DFT results

When yttrium oxyorthogermanate in C2/c is calculated with r2SCAN, the E_form is -3.23 eV/atom.
When Sc6Ni2Ga3Sn in I4mm is calculated with PBEsol, the E_form is -0.59 eV/atom.
We ran revTPSS on Ti3TaNb2GeSi2 in Ima2 and found that its average DOS within approximately ±0.4 eV of the Fermi level is 0.769 states/eV per atom.
We ran HLE17 on MgZrCoIn in P42/mmc and found that its maximum spin magnetic moment on a single atom is 1.602 Bohr magnetons.
When Ga3Al2As5 in I-4m2 is calculated with GW (G₀W₀@PBE) (remark: doubtful: the k-mesh, or the interpolation on it, may be too coarse), the calculated band gap is 1.80 eV. When Al0.40Ga0.60As (alloy, F-43m) is measured, the band gap is 1.92 eV (film, 296 K, band-edge photoluminescence peak energy, composition by AES).
We ran PBEsol on Ta2W3TiC6 in P4mm and found that its average DOS within approximately ±0.4 eV of the Fermi level is 0.389 states/eV per atom.
We ran HSE06 on Sr2MnF6 in Cmce and found that its magnetization M is 0.56 Bohr magnetons per atom.
We ran r2SCAN on Ag3TaSSe3 in R3m (-1% biaxial strain in the (11-20) plane) and found that its atomic volume is 29.2 Å³/atom.
We ran r2SCAN+rVV10 on CrBiTe2 in R-3m and found that its magnetization M is 0.00 Bohr magnetons per atom.
When Zn3InAlSe6 in R3 (+3% biaxial strain in the (0001) plane, other dimensions held) is calculated with LDA, the calculated minimum direct band gap is 0.908 eV.
When In2HfBr2I4 in C2/m (-1.5% biaxial strain in the (100) plane) is calculated with PBEsol, the harmonic mean of the directional hole effective masses is 0.558 mₑ, the strain energy per atom is 1.680 meV atom⁻¹ and the mean in-plane stress σ∥ (positive = tensile) is -0.507 GPa.
When CuInW2S8 in C2/c is calculated with r2SCAN (remark: doubtful), the harmonic mean of the directional hole effective masses is 0.395 mₑ.
We ran MACE-MPA-0 (machine-learned potential) on TlYbBr3 in Pm-3m and found that its E_form is -1.71 eV/atom.
When Ga6Al2Se5S3 in P3m1 (+3% biaxial strain in the (0001) plane) is calculated with HSE06+D3, the calculated band gap is 1.69 eV.
When La2GaAl2Sn in P-6m2 is calculated with HSE06, the calculated band gap is 0.00 eV.
When LaCo4Si in Cmmm is calculated with PBEsol+SOC, the magnetization M is 0.48 Bohr magnetons per atom.
We ran PBEsol on LaMn7O12 in Im-3 (at 6 GPa) and found that its average DOS within approximately ±0.4 eV of the Fermi level is 0.528 states/eV per atom, its spin polarisation of the electronic states near the Fermi level is -30.77 % and its maximum spin magnetic moment on a single atom is 3.690 Bohr magnetons. Experiment gives LaMn7O12 (C2/m) an ordered moment of 3.86 μB (for Mn, the largest, on the A-site manganese, at 1.5 K, by neutron diffraction, on a powder).
We ran r2SCAN on V5Ir in Cmmm and found that its longest Ir–neighbour distance in the first coordination sphere is 2.610 angstrom.
When Ga4AlB3N8 in Pmm2 is calculated with HSE06, the calculated band gap is 4.12 eV.
When PtSn4-type IrSn4 (+2% uniaxial strain along [001]) is calculated with r2SCAN, the atomic volume is 23.5 Å³/atom. In the lab, unstrained IrSn4 (I41/acd) shows a volume of 22.66 Å³/atom (diffraction).
When ZrTi2PtSi4 in Pm (+1.6% biaxial strain in the (001) plane, other dimensions held) is calculated with optPBE-vdW, the average DOS within approximately ±0.2 eV of the Fermi level is 0.541 states/eV per atom.
When Ta3W2Mo3 in Imm2 (+0.5% biaxial strain in the (010) plane) is calculated with PET-MAD-S 1.6 (machine-learned potential), the atomic volume is 16.7 Å³/atom.
When Mg2VO3 in Immm (-2% uniaxial strain along [010]) is calculated with PBEsol (remark: doubtful), the harmonic mean of the directional hole effective masses is 1.951 mₑ.
When MgInAlSe4 in I-4 is calculated with PBEsol (remark: doubtful), the harmonic mean of the directional hole effective masses is 1.319 mₑ.
When MoSnSe4 in Imm2 (on the lattice of ZrSnSe4) is calculated with r2SCAN+rVV10, the maximum spin magnetic moment on a single atom is 1.786 Bohr magnetons.
When Hg2SeTe in Pmmn is calculated with BLYP, the average DOS within approximately ±0.2 eV of the Fermi level is 0.535 states/eV per atom.
We ran LDA on C6H4ClNO2 in P-1 (at 4.5 GPa) and found that its electron effective mass is 1.10 mₑ.
We ran SevenNet-l3i5+D3(BJ) (machine-learned potential) on potassium oxopentachloromolybdate(V) in I4mm (-3% uniaxial strain along [100]) and found that its strain energy per atom is 1.703 meV atom⁻¹ and its uniaxial normal stress (compression negative) is -0.742 GPa.
We ran MACE-MPA-0+D3(BJ) (machine-learned potential) on monoclinic zinc tungstate and found that its atomic volume is 11.4 Å³/atom. Experimentally, it has a volume of 11.03 Å³/atom (diffraction).
When H8TiN2F6 in P-3m1 (at 2 GPa) is calculated with DD-r2SCANH, the strong-absorption edge at α = 10 × 10⁴ cm⁻¹ is 10.29 eV, the reflectance at 589 nm is 3.436 %, the index of refraction at 589 nm is 1.455, the imaginary part of the refractive index at 589 nm is 0.000, the index of refraction at 193 nm is 1.525 and the imaginary part of the refractive index at 193 nm is 0.000.
We ran N12 on Zn2Si2As3P in C2 and found that its E_form is -0.20 eV/atom.
We ran GW (G₀W₀@HSE06) on Y6ScInN8 in P2/m and found that its calculated band gap is 1.46 eV.